Calculated properties

[r2SCAN+rVV10] NO2Cl in P21: ρ = 1.97 g cm⁻³, E_hull (compound itself excluded from the hull) = 31 meV per atom, E_coh = 3.12 eV/atom
[r2SCAN meta-GGA] rhombohedral cesium dibromoiodide in R-3m (remark: without LO-TO splitting): top zone-centre optical mode = 163 cm⁻¹
[PBEsol, for the best-conducting or the mean polarisation] fluorite-type cobalt disilicide, wavelength: 633, thickness: 10 (remark: above a zero of ε1 at 1.78 eV that is too damped to count): lowest plasmon energy for the most conductive or the average polarisation = 20.43 eV
[r2SCAN+rVV10] gamma-GeSe in P63mc: calculated energy gap = 0.08 eV [experiment: GeSe (P63mc): optical gap = 0.5 eV (nanostructure, doped, 295 K, synchrotron FTIR absorbance)]
[r2SCAN meta-GGA] rhombohedral NaTlSe2 in R-3m: calculated energy gap = 0.42 eV
[r2SCAN meta-GGA] hexagonal Zr6OsSb2 in P-62m: net magnetization = 0.00 μ_B/atom
[linear response in r2SCAN] hexagonal DyRh3B2 in P6/mmm: λep = 0.77
[r2SCAN meta-GGA] cubic Mg3In in Fm-3m: ρ = 3.51 g cm⁻³, E_hull (compound itself excluded from the hull) = 50 meV per atom, E_coh = 1.94 eV/atom, DOS at the Fermi level = 0.34 per eV per atom
[r2SCAN meta-GGA] cubic BaIrAs in P213: net magnetization = 0.00 μ_B/atom
[DFT-LDA] trigonal Zr2BI2 in P-3m1: ρ = 6.54 g cm⁻³, DOS at the Fermi level = 0.30 per eV per atom
[vdW-DF-cx] CsAuS in Cmcm: ρ = 6.22 g cm⁻³, E_hull (compound itself excluded from the hull) = -32 meV per atom
[r2SCAN meta-GGA] orthorhombic ordered CaGe0.5Si0.5 in Amm2: net magnetization = 0.00 μ_B/atom
[phonons alone in PBEsol, at 300 K] rhombohedral TcRh4 in R-3m: electronic mean free path ℓ at room temperature = 5.9 nm
[r2SCAN meta-GGA] GdRhSnH2 in P63/mmc: ρ = 8.69 g cm⁻³, E_hull (compound itself excluded from the hull) = 50 meV per atom, E_coh = 4.12 eV/atom, DOS at the Fermi level = 0.40 per eV per atom
[r2SCAN+rVV10] Li5Ir2PdPt2 in P-6m2: E_hull (compound itself excluded from the hull) = 20 meV per atom, DOS at the Fermi level = 0.45 per eV per atom
[linear response in PBEsol] tetragonal La5ThIn2 in P4/mmm: λep = 1.36